First-principles data

Calculations on InSb (Cmcm, orthorhombic) (+1.2% biaxial strain parallel to (010)) with PBEsol (remark: doubtful: it relaxed to a cell whose proportions differ from the given one's by over 8%) yield a calculated E_g of 0.00 eV. In the lab, unstrained InSb (F-43m) shows a band gap of 0.17 eV (298 K). With r²SCAN+SOC, we obtain for YCrSi (P4/nmm) (remark: not the ground state; doubtful) a near-Fermi-level density of states (DOS, window half-width ≈ 0.2 eV) of 1.110 states/eV per atom. With vdW-DF-C09, we obtain for stannite-type Cu2HgGeS4 a ΔH_f of -0.42 eV atom⁻¹. With r2SCAN, we obtain for ordered In0.6Al0.4P (R3m, rhombohedral) a cell parameter a of 4.052 Å, a lattice parameter c of 49.78 Å, a mass density of 3.894 g/cm3 and a mean nearest-neighbour distance of 2.450 Å. Calculations on CrMn2Ni (P4/mmm, tetragonal) (uniaxially strained by +1.5% along [100], zero transverse strain) with optPBE-vdW (remark: doubtful) yield a calculated E_g of 0.00 eV. With PBEsol, we obtain for HfPtAg2 (I4/mmm) (on the lattice of HfPtPd2) a phonon-limited in-plane resistivity ρ_ab at room temperature of 13.74 μΩ·cm, a c-axis electron-phonon resistivity at room temperature of 32.23 μΩ·cm, an electron-phonon mass enhancement parameter λ of 0.269 and a mean free path l_e of conduction electrons at room temperature of 12.31 nm. With MACE-MPA-0 (machine-learned potential), we obtain for MgFeNi2C (P4/mmm, tetragonal) (under uniaxial strain of -1.5% in the [100] direction) a cell volume per atom of 11.1 A^3/atom. With r2SCAN, we obtain for Re3N (P-6m2, hexagonal) a near-Fermi-level density of states (DOS, window half-width ≈ 0.2 eV) of 0.422 states/eV per atom and a Fermi velocity averaged over the Fermi surface of 6.321 10⁵ m/s. Calculations on LiRhNiIn (F-43m, cubic) with r2SCAN (remark: without LO-TO splitting) yield a highest Γ-point phonon frequency of 389 1/cm. Calculations on NbAl5 (R-3c, rhombohedral) with AM05 yield a calculated E_g of 0.00 eV. Calculations on K2AuCuSe2 (C2/m, monoclinic) with PET-OMat-S+D3(BJ) (machine-learned potential) yield a cell volume per atom of 29.8 A^3/atom. With r2SCAN, we obtain for CaLa2Ir (R3m, rhombohedral) (at 4 gigapascals) a cell volume per atom of 32.9 A^3/atom. With WC, we obtain for Ta3Mo5 (Fmmm, orthorhombic) a ΔH_f of -0.11 eV atom⁻¹. With MACE-MPA-0 (machine-learned potential), we obtain for BaBiAsO6 (P312, trigonal) a cell volume per atom of 16.2 A^3/atom. With SCAN, we obtain for Sb2O2Se (I4/mmm, tetragonal) a cell volume per atom of 16.8 A^3/atom. Calculations on SrZrO3 (P2_1/m, monoclinic) with r²SCAN+D3(BJ)-ATM yield a cell volume per atom of 18.5 A^3/atom. As measured, SrZrO3 (Pnma) has a volume of 13.79 Å³/atom (diffraction). Calculations on AlPS2TeSe (P1, triclinic) (superlattice period 2 + 2) with PBEsol yield a cell volume per atom of 25.5 A^3/atom. With PBEsol, we obtain for rock-salt YSe (Fm-3m) a near-Fermi-level density of states (DOS, window half-width ≈ 0.4 eV) of 0.486 states/eV per atom and an ω_max(Γ) of the simulation cell of 212.9 1/cm. With LDA, we obtain for AlTlSb2 (I-42d, tetragonal) a single-crystal elastic constant C44 of 31.50 GPa, a Poisson's ratio (Hill) of 0.281, a polycrystalline longitudinal sound velocity of 3.572 km s⁻¹, a transverse wave speed c_T in a polycrystalline solid of 1.972 km s⁻¹ and a θ_D from elastic constants of 206.6 K. Calculations on ordered Cd0.25Zn0.75Te (P-4m2, tetragonal) (+1.6% biaxial strain parallel to (001)) with PBEsol (remark: without LO-TO splitting) yield a highest Γ-point phonon frequency of 186 1/cm. Calculations on MoPt2-type VPt2 (Immm, orthorhombic) with PET-MAD-S 1.6 (machine-learned potential) yield a cell volume per atom of 14.4 A^3/atom. Experiment gives VPt2 (Immm) a volume of 14.39 Å³/atom (diffraction). With PBEsol, we obtain for ordered ZnS0.5Se0.5 (I-42d, tetragonal) (-1% biaxial strain parallel to (110)) (remark: without LO-TO splitting) a highest Γ-point phonon frequency of 322 1/cm. With r²SCAN+D3(BJ), we obtain for Sr2Ag2AsPO8 (Amm2, orthorhombic) an average high-frequency dielectric constant of 3.296 and a n_∞ (orientational average) of 1.815. With r2SCAN, we obtain for Y3TaSe7 (Cmcm, orthorhombic) a mass density of 5.674 g/cm3, a mean nearest-neighbour distance of 2.672 Å, a cell parameter a of 9.264 Å, a lattice parameter b of 13.23 Å, a lattice parameter c of 9.555 Å and an avg. 1NN shell distance (Se site) of 2.744 Å.